At the DFT (r2SCAN) level, hafnon (HfSiO4) (+0.5% axial strain in the [001] direction) shows a lowest optical phonon at the zone centre (negative if imaginary) of 145.9 cm⁻¹.

At the WC level, Zn2ZrN2 in P-3m1 shows a theoretical band gap of 0.00 eV.

At the HISS level, CaLa2Pt3 in P4/mmm shows a density of states within about 0.4 eV of the Fermi level of 0.409 states/eV per atom.

At the HISS level, BaCo2Sb2 in I4/mmm (constrained to the BaRh2Sb2 lattice) (remark: doubtful: the cell isn't fully relaxed) shows a net magnetic moment of 0.97 μB/atom.

At the MS1 level, Ti2Si in I4/mcm shows a formation energy of -0.63 eV/atom.

At the PBEsol+DMFT level, V6C3N2 in C2/m (constrained to the Ti6C3N2 lattice) shows a largest lasting moment of a d shell in the paramagnet of 0.238 μB, a largest instantaneous moment of a d shell of 1.803 μB and a mass enhancement of the quasiparticles of 1.309.

At the hybrid DFT (HSE06) level, Ga3AlP3Sb in Amm2 shows a bulk modulus of 77 GPa.

According to DFT (PBEsol), TiTaCr4 in F-43m has a Poisson's ratio (Hill average) of 0.332, a longitudinal speed of sound in a polycrystal of 6.262 km/s, a transverse speed of sound in a polycrystal of 3.141 km/s and an elastic Debye temperature of 443.8 K.

According to DFT (PBEsol), ScTi2Al4 in I4/mmm has an elastic constant C33 of 169.1 GPa, an elastic constant C44 of 80.04 GPa, a Poisson's ratio (Hill average) of 0.228, a longitudinal speed of sound in a polycrystal of 7.557 km/s, a transverse speed of sound in a polycrystal of 4.485 km/s and an elastic Debye temperature of 573.1 K.

At the PBE0 level, Zn6SSe2Te3 in P3m1 shows a theoretical band gap of 2.08 eV.

At the hybrid DFT (HSE06) level, Sc2GeTe in R3m shows a lowest optical phonon at the zone centre (negative if imaginary) of 110.4 cm⁻¹.

At the optPBE-vdW level, Cd2STe in I-42d shows a lowest optical phonon at the zone centre (negative if imaginary) of 37.92 cm⁻¹.

According to B3PW91, LiHfIrGe in F-43m has a theoretical band gap of 2.23 eV.

At the DFT (PBEsol) level, TaV3P2 in I4mm shows a theoretical band gap of 0.00 eV.

According to PET-OMAD-S (machine-learned potential), InGa3P2As2 in P-4m2 has a shear modulus (Hill average) of 34.28 GPa, a Young's modulus (Hill average) of 87.89 GPa, an elastic constant C11 of 119.8 GPa, an elastic constant C12 of 29.77 GPa, an elastic constant C13 of 52.03 GPa and an elastic constant C33 of 97.43 GPa.

According to hybrid DFT (HSE06), Zr2VC3 in Immm has a theoretical band gap of 0.00 eV.

At the rVV10 level, Hf2Cl4IBr3 in P1 shows a shear modulus (Hill average) of 6.03 GPa, a Young's modulus (Hill average) of 15.91 GPa, a highest zone-centre vibration of the computed cell of 289.4 cm⁻¹, an energy of mixing from HfCl2Br2 and HfCl2I2 in the P2/c structure of 2.298 meV/atom and a Poisson's ratio (Hill average) of 0.318.

At the DD-PBE0 level, Ga3P2Sb in I-4m2 (at a pressure of 3 GPa) shows a theoretical smallest direct gap of 0.985 eV. In the lab, Ga3P2Sb (alloy, F-43m) shows a band gap of 1.65 eV (film).

At the DFT (PBEsol) level, HfTi2Zn3 in P-3m1 shows a volume of 15.7 Å³/atom.

At the M06-SX level, TaNb3Co4Si4 in P-43m shows a theoretical band gap of 1.85 eV.

At the hybrid DFT (HSE06) level, CsKIn2Pb2 in P4mm (+2.25% shear deformation between [100] and [001]) shows a lowest optical phonon at the zone centre (negative if imaginary) of 21.46 cm⁻¹.

At the HISS level, WRh2 in Immm shows a transverse speed of sound in a polycrystal of 3.137 km/s and an elastic Debye temperature of 432.6 K.

According to DFT (LDA), La2YInN in P4/mmm has a density of states within about 0.4 eV of the Fermi level of 0.513 states/eV per atom.

At the SOGGA level, HgCd4STe4 in R3m shows a theoretical band gap of 0.00 eV.

At the LDA (VWN) level, ZrS in P4/nmm (-1% biaxial strain in the (001) plane) shows a density of states within about 0.2 eV of the Fermi level of 0.722 states/eV per atom and a mean Fermi velocity of 4.284 10⁵ m/s.

According to PET-OMat-S+D3(BJ) (machine-learned potential), Cs2SnBr2Cl2I2 in Fmmm has a formation energy of -1.54 eV/atom.

At the SevenNet-0 (machine-learned potential) level, CaIn2PbBr6 in R3 shows a volume of 37.6 Å³/atom.

At the DFT (PBEsol) level, Al4S2Te3Se in P1 shows a bulk modulus of 26 GPa.

At the DFT (r2SCAN) level, La2Zr2O5Te2 in I4/mmm shows a formation energy of -3.14 eV/atom.

At the hybrid DFT (HSE06) level, RaAlO6I in P312 shows a theoretical band gap of 4.55 eV.

According to DFT (LDA), AgBSe2 in Cc (remark: doubtful: it includes the strain energy of another functional's geometry) has a formation energy of 0.06 eV/atom.

At the DFT (r2SCAN) level, MgZnSe2 in Cm shows a static dielectric constant of 8.0.